Within WC, A15 Nb3Sn [Pm-3n] is found to have an atomic volume of 18.2 Å³ per atom. When Nb3Sn (Pm-3n) is measured, the volume is 18.49 Å³/atom (diffraction). Within HSE06+D3, Ga7AlTeSe7 [P3m1] (-0.5% uniaxial strain along [1-100]) is found to have a computed minimum direct band gap of 1.527 eV, a strain energy Es of -0.235 meV atom⁻¹ and a uniaxial stress (tension positive) of -0.506 GPa.